Computed values

HSE06+D3(BJ) run on NbS2IBr [P-1] (remark: without LO-TO splitting) finished: maximum zone-center phonon frequency (no LO-TO splitting) = 617 cm^-1
r2SCAN run on In4NPAs2 [R3m], -1% uniaxial strain along [1-100] (remark: without LO-TO splitting) finished: maximum zone-center phonon frequency (no LO-TO splitting) = 504 cm^-1
PBEsol run on Mg2TiGeO6 [C2/m], on the lattice of Mg2SiGeO6 (remark: without LO-TO splitting) finished: maximum zone-center phonon frequency (no LO-TO splitting) = 804 cm^-1
MEAM (force field) run on V-Pt compound VPt [No. 123] (remark: without LO-TO splitting) finished: maximum zone-center phonon frequency (no LO-TO splitting) = 408 cm^-1
HSE06 run on zinc indium gallium telluride (ZnInGaTe₄) [No. 82] (remark: without LO-TO splitting) finished: maximum zone-center phonon frequency (no LO-TO splitting) = 221 cm^-1
LDA run on Ga₂TeS [No. 186], under 3 GPa (remark: without LO-TO splitting) finished: maximum zone-center phonon frequency (no LO-TO splitting) = 336 cm^-1
HSE06 run on L12 Fe₃Ge, under biaxial strain of +1.6% in the (001) plane, other dimensions fixed (remark: without LO-TO splitting) finished: maximum zone-center phonon frequency (no LO-TO splitting) = 279 cm^-1
vdW-DF-cx run on niobium iridium germanide (NbIrGe) [No. 187] (remark: without LO-TO splitting) finished: maximum zone-center phonon frequency (no LO-TO splitting) = 258 cm^-1
PBEsol run on zinc aluminum bismuth oxide (Zn₂AlBiO₆) [No. 146] (remark: without LO-TO splitting) finished: maximum zone-center phonon frequency (no LO-TO splitting) = 601 cm^-1
PET-OMat-S (machine-learned potential) run on yttrium nickel silicide (YNiSi) [No. 129] (remark: without LO-TO splitting) finished: maximum zone-center phonon frequency (no LO-TO splitting) = 322 cm^-1
SevenNet-l3i5+D3(BJ) (machine-learned potential) run on K₂Na₂SiO₄ [No. 12] (remark: without LO-TO splitting) finished: maximum zone-center phonon frequency (no LO-TO splitting) = 627 cm^-1
r2SCAN run on Ba3SrZn2P2Sb2 [Pm] (remark: without LO-TO splitting) finished: maximum zone-center phonon frequency (no LO-TO splitting) = 351 cm^-1
rVV10 run on gallium boride (GaB₂) [No. 191], at the lattice parameters of AlB₂ (remark: without LO-TO splitting) finished: maximum zone-center phonon frequency (no LO-TO splitting) = 939 cm^-1
r2SCAN run on LaInSeS [No. 6] (remark: without LO-TO splitting) finished: maximum zone-center phonon frequency (no LO-TO splitting) = 204 cm^-1
PET-OMat-S (machine-learned potential) run on Ti5Cr [Cmmm] (remark: without LO-TO splitting) finished: maximum zone-center phonon frequency (no LO-TO splitting) = 263 cm^-1
r2SCAN run on ScVO4 [Cmcm] (remark: without LO-TO splitting) finished: maximum zone-center phonon frequency (no LO-TO splitting) = 954 cm^-1; vs expt.: ScVO4 (I41/a): highest zone-centre phonon = 826.1 cm⁻¹ (powder, Raman)
r2SCAN+rVV10 run on PbP₂Te₄ [No. 166], at the lattice parameters of PbAs₂Te₄ (remark: without LO-TO splitting) finished: maximum zone-center phonon frequency (no LO-TO splitting) = 257 cm^-1
HSE06 run on W-Pd compound WPd₂ [No. 71] (remark: without LO-TO splitting) finished: maximum zone-center phonon frequency (no LO-TO splitting) = 228 cm^-1
BEEF-vdW run on Pd-Au-In compound PdAuIn₂ [No. 225] (remark: without LO-TO splitting) finished: maximum zone-center phonon frequency (no LO-TO splitting) = 115 cm^-1
r2SCAN run on BaSiF6 [Fm-3m] (remark: without LO-TO splitting) finished: maximum zone-center phonon frequency (no LO-TO splitting) = 707 cm^-1
PET-OMAD-S (machine-learned potential) run on calcium magnesium antimonide (CaMg₂Sb₂) [No. 164], under 4 GPa (remark: without LO-TO splitting) finished: maximum zone-center phonon frequency (no LO-TO splitting) = 266 cm^-1
PET-OMAD-S (machine-learned potential) run on Mg-Y-Lu-In compound Mg₂Y₂LuIn [No. 164], under biaxial strain of +1.5% in the (0001) plane, other dimensions fixed (remark: without LO-TO splitting) finished: maximum zone-center phonon frequency (no LO-TO splitting) = 229 cm^-1
HSE06 run on Rb₂ZrCl₂I₄ [No. 12], under biaxial strain of +1% in the (001) plane (remark: without LO-TO splitting) finished: maximum zone-center phonon frequency (no LO-TO splitting) = 306 cm^-1
PBEsol run on Sn₂Te₂SeS [No. 6] (remark: without LO-TO splitting) finished: maximum zone-center phonon frequency (no LO-TO splitting) = 259 cm^-1